Computed values

GGA-PBEsol predicts that Ti3NbCo8 intermetallic in P-4m2, #115 has a cell volume per atom of 11.8 Å^3/atom.
PET-OMat-S+D3(BJ) (machine-learned potential) predicts that ordered GaSe0.5S0.5 in R3m, #160 has a cell volume per atom of 23.0 Å^3/atom.
GGA-PBE gives indium gallium telluride (In2GaTe3) in Immm, #71 a cell volume per atom of 29.3 Å^3/atom.
PET-OMat-S (machine-learned potential) gives stumpflite (PtSb) a cell volume per atom of 21.4 Å^3/atom. In the lab, PtSb (P63/mmc) shows a volume of 20.10 Å³/atom (diffraction).